Calculated properties

Within HSE, SiO2 (I41/amd) is found to have a calculated smallest valence-to-conduction band gap at the same k-point of 8.547 eV. In experiments on SiO2 (P42/mnm), the optical gap is 8.75 eV (single crystal, 290 K, optical absorption threshold).
Within GGA-PBEsol, Ce<sub>3</sub>ZrO<sub>8</sub> (C2/c) (+1.2% biaxial strain in the (010) plane) is found to have an E<sub>strained</sub> − E<sub>unstrained</sub> of 4.147 meV atom⁻¹ and a direction-averaged in-plane stress σ<sub>ip</sub> (positive for tension) of 4.274 GPa.
BaNiSTe (Pmm2) was studied in GGA-PBEsol, where its cell volume per atom equals 25 Å^3/atom.
Ag<sub>3</sub>Cu<sub>2</sub>NiSn<sub>2</sub> (Pm) (+4.5% biaxial strain in the (001) plane) was studied in GGA-PBEsol, where its largest Ni–ligand distance in the first coordination shell equals 3.367 Å and its lattice strain Δd/d<sub>0</sub> of the (001) planes equals -3.985 %.
Within PET-MAD-S 1.6 (machine-learned potential), Ba<sub>2</sub>YPaO<sub>6</sub> (Fm-3m) (at 2.5 GPa) is found to have a cell volume per atom of 17 Å^3/atom.
Within HSE06@PBE, LiSrGaP2 (I-4m2) (+1% uniaxial strain along [110]) is found to have a calculated smallest valence-to-conduction band gap at the same k-point of 1.543 eV.
Within SevenNet-0 (machine-learned potential), TiNb<sub>7</sub> (P2/m) is found to have an E<sub>form</sub> of 0.0 eV atom⁻¹.
calcite-type ScBO3 (R-3c) was studied in PBE0, where its calculated band gap E<sub>g</sub> equals 7.0 eV.
Within GGA-PBE, Mg<sub>3</sub>Zn<sub>3</sub>SSe<sub>5</sub> (Cm) is found to have a directionally averaged hole effective mass (harmonic mean) of 0.363 m0.
Within HSE06@PBE, GaS (P6<sub>3</sub>mc) is found to have a calculated band gap E<sub>g</sub> of 2.2 eV. In experiments on GaS (phase not stated), the band gap is 2.5 eV (indirect, bulk).
Within GGA-PBE, Al4GaInSb6 (No. 156) is found to have a bulk modulus of 46 GPa.
Within HSE06@PBE, GaAl<sub>5</sub>P<sub>5</sub>As (Cm) is found to have a calculated band gap E<sub>g</sub> of 2.2 eV.
Within rev-vdW-DF2, MnTiO<sub>2</sub>Br<sub>2</sub> (Pmm2) (+2% uniaxial strain along [100], other dimensions held) is found to have a magnetic moment of 0.8 μ_B/atom.
Within MACE-MPA-0+D3(BJ) (machine-learned potential), Mg<sub>2</sub>GeSiO<sub>6</sub> (R3) (-3.6% biaxial strain in the (0001) plane) is found to have a cell volume per atom of 9 Å^3/atom.
Within GGA-PBEsol, fcc Ni is found to have a magnetic moment of 0.7 μ_B/atom. Measurements on it find a saturation moment per atom of 0.604 μB (extrapolated to 0 K).
Sc<sub>2</sub>AgGeN<sub>4</sub> (P-6m2) was studied in GGA-PBEsol, where its cell parameter a equals 3.591 Å, its unit-cell edge length c equals 9.136 Å, its ρ equals 5.313 g/cm^3, its average nearest-neighbour interatomic distance equals 2.032 Å, its shortest Ag–X distance (X in the first shell) equals 2.073 Å and its largest Ag–ligand distance in the first coordination shell equals 2.073 Å.